* (100)-oriented YScN2 surface (P4/nmm), film 10.1 angstroms in thickness: SCAN conduction band minimum below the vacuum level 2.22 eV
* HfSn3O8 (P2/m), neutral Hf-on-Sn antisite (site 2 of 2), 24-atom cell, from the pure elements: MACE-MPA-0 (machine-learned potential) defect formation energy -5.41 eV
* (110)-oriented PbGe surface (F-43m), film 13.6 angstroms in thickness: DFT (PBE) E_surf 0.50 J/m2
* Al3In (Pm-3m): DFT (PBEsol) volume 18.5 Å3/atom
* 3R-MoSSe (R3m), two-dimensional (2D) nanosheet, thickness of 4 layers: PBE+D3(BJ) (remark: doubtful) vacuum work function 5.75 eV
* K2MgCl4 (I4/mmm), (100) surface, 12.3 Å film: SevenNet-0 (machine-learned potential) E_surf 0.18 J/m2
* HgGeBrCl5, two-dimensional (2D) nanosheet: HSE06@PBE (remark: doubtful) ionization potential 8.03 eV
* In2CS (P3m1): DFT (PBEsol) volume 20.6 Å3/atom
* AuPS4 (I-4), (100) surface, 16.4 Å film: DFT (PBEsol) ionization potential 5.36 eV
* yttrium orthoaluminate (R32): DFT (r2SCAN) lattice parameter along the a axis 5.348 Å, length of lattice vector c 13.76 Å
* GeSi4C5 (I-4m2), neutral C interstitial (C_i), 50 atoms per supercell, pure elements as reference: DFT (PBEsol) (remark: doubtful: it includes the strain energy of another functional's geometry) defect formation energy 6.13 eV
* La3YAl4O12 (Im-3m): DFT-LDA conduction-band effective mass 0.53 m_0
* Sc2AlGa3 (R-3m): DFT (r2SCAN) volume 17.3 Å3/atom
* thortveitite (scandium disilicate): rigid-ion Morse (force field) volume 11.7 Å3/atom; vs observed: volume = 11.47 Å³/atom (diffraction)
* Sn5S3Se7 (Cm), two-dimensional (2D) nanosheet, thickness of 2 layers: PET-OMAD-S+D3(BJ) (machine-learned potential) energy of cleavage 0.59 J/m2
* In2AlGaS6 (R3), Sn-on-In substitution (Sn_In) (site 1 of 2), 1-in-6 replacement: DFT (PBEsol) substitution energy 0.86 eV
* Al3GaC2O2 (Pm): PBE+D3(BJ) E_f -0.98 eV per atom
* (100)-oriented CdHgZnTe3 surface (Imm2), film 4.5 angstroms in thickness: HSE06@PBE calculated minimum direct energy gap 2.332 eV
* (010)-oriented SnGeO4 surface (Pmn21), film 9.3 angstroms in thickness: HSE06@PBE calculated band gap 3.00 eV
* (11-20)-oriented Hf2PtNiSn2 surface (R3m), film 4.4 angstroms in thickness: PET-OMat-S (machine-learned potential) E_surf 1.57 J/m2
* MgZn5S2Se3Te (Pm): DFT-LDA conduction-band effective mass 0.10 m_0
* dhcp aluminum, neutral monovacancy (Vac_Al) (site 2 of 2), calculated in a cell of 36 atoms: AM05 average DOS within approximately ±0.4 eV of the Fermi level 0.413 states/eV per atom
* SrGaAl2Si (P-3m1): DFT (PBE) lattice parameter along the a axis 4.185 Å, length of lattice vector c 15.52 Å, volumetric mass density 3.377 g/cc, average distance from each atom to its closest neighbor 2.701 Å, shortest interatomic contact 2.561 Å
* NaLaHf2O6 (Imm2): DFT (r2SCAN) volumetric mass density 7.774 g/cc, average distance from each atom to its closest neighbor 2.129 Å, lattice parameter along the a axis 5.745 Å, unit-cell parameter b 8.017 Å, length of lattice vector c 5.703 Å, mean separation ⟨d⟩ between hafnium and its 6 closest neighbors 2.071 Å
* InAlGaN3 (Cm): DFT (PBE) volumetric mass density 5.527 g/cc, average distance from each atom to its closest neighbor 1.962 Å, lattice parameter along the a axis 12.12 Å, unit-cell parameter b 3.293 Å, length of lattice vector c 7.905 Å, lattice angle β of the conventional cell 105.1 °
* manganese(II) sulfide (R-3m): DFT (PBE) calculated widest band gap in the vicinity of the Fermi level 0.474 eV, calculated energy of the lowest unoccupied state relative to the highest occupied state 0.474 eV
* ZrCuSiAs (P4/nmm), Nb-on-Zr substitution (Nb_Zr), 1-in-8 replacement: WC average DOS within approximately ±0.4 eV of the Fermi level 0.236 states/eV per atom
* (010)-oriented Sb4SeTe5 surface (Cm), film 8.5 angstroms in thickness: PET-OMat-S (machine-learned potential) E_surf 0.18 J/m2
* GdBi2O4I (P4/mmm), Cd-on-Gd substitution (Cd_Gd), 1-in-4 replacement: PET-OMat-S (machine-learned potential) substitution energy 6.88 eV
* clinocervantite (diantimony tetroxide), (001) surface, film 11.7 angstroms in thickness: DFT (PBEsol) (remark: doubtful: the cells may differ in a second way, such as a distortion that only some of them made, so their differences needn't come from the stated change) E_surf 1.55 J/m2
* Fe2CoPd (P4/mmm), Al-on-Fe substitution (Al_Fe), 1-in-16 replacement: DFT (PBEsol) substitution energy -1.52 eV
* SnCuO2 (P4mm), two-dimensional (2D) nanosheet, thickness of 3 layers: PBE+D3(BJ) (remark: doubtful: the k-mesh, or the interpolation on it, may be too coarse) vacuum work function 4.95 eV